First-principles data

[DFT (r2SCAN)] Ta2VNi6Ga3 (space group No. 194): modulus of rigidity = 89 GPa, Young's modulus E = 231 GPa
[hybrid DFT (HSE06)] Cs2MnSnCl6 (space group Fm-3m): volume = 31 A^3/atom
[r2SCAN+U] MnFeZr2O5N (space group No. 157): mass density = 5.40 g/cc, signed distance to the hull of all other phases (positive above) = 68 meV atom⁻¹
[DFT (r2SCAN)] NaBiReTcO6 (space group No. 146): magnetic moment = 0.0 Bohr magnetons per atom
[r2SCAN+U] MgV3O4 (space group Pm-3m): mass density = 5.03 g/cc, signed distance to the hull of all other phases (positive above) = 23 meV atom⁻¹
[DFT-PBEsol] TiMo6S8 (space group No. 148): modulus of rigidity = 43 GPa, Young's modulus E = 113 GPa
[DFT (r2SCAN)] LiMn2CuAs2 (space group P4/nmm): mass density = 5.29 g/cc, signed distance to the hull of all other phases (positive above) = 46 meV atom⁻¹, cohesive energy of the solid = 3.40 eV/atom
[DFT (r2SCAN)] Nb6Mn6Ge4BSb (space group No. 189): volume = 15 A^3/atom
[PBE0] stishovite (SiO2) (space group P42/mnm): calculated minimum direct energy gap = 8.54 eV, mass density = 4.29 g/cc, signed distance to the hull of all other phases (positive above) = 175 meV atom⁻¹ [measured: optical gap 8.75 eV (single crystal, 290 K, optical absorption threshold), density 4.289 g/cm³ (stishovite)]
[r2SCAN+rVV10] Mg3SbP (space group No. 62): heat of formation = -0.6 eV/atom
[DFT (r2SCAN)] TiWN3 (space group No. 12): heat of formation = -1.0 eV/atom
[DFT (r2SCAN)] CaMgFeTe3 (space group No. 1): volume = 29 A^3/atom